Computed values

crystal	symmetry	system	theory	remark	result	measured
GePbCSn	P-4m2	-2.4% biaxial strain in the (001) plane	PBE+D3(BJ)	-	mean in-plane normal stress in the tension-positive convention -1.690 GPa	-
CoCl2	-	sheet, +1% uniaxial strain in its plane, at right angles to a shortest lattice vector	GGA-PBE	-	lowest zone-center optical phonon frequency (negative if imaginary) 148.0 cm^-1	-
cubic perovskite barium ruthenate	Pm$\bar{3}$m, cubic	-1% [111] uniaxial strain	revPBE	doubtful	net spin moment 0.32 μ_B/atom	unstrained BaRuO3 (3C cubic perovskite, Pm-3m): saturation moment per atom = 0.16 μB
Cd1 S2 Sn1	P4/mmm, tetragonal	-	vdW-DF-C09	-	density of states within about 0.2 eV of the Fermi energy 0.177 states/eV per atom	-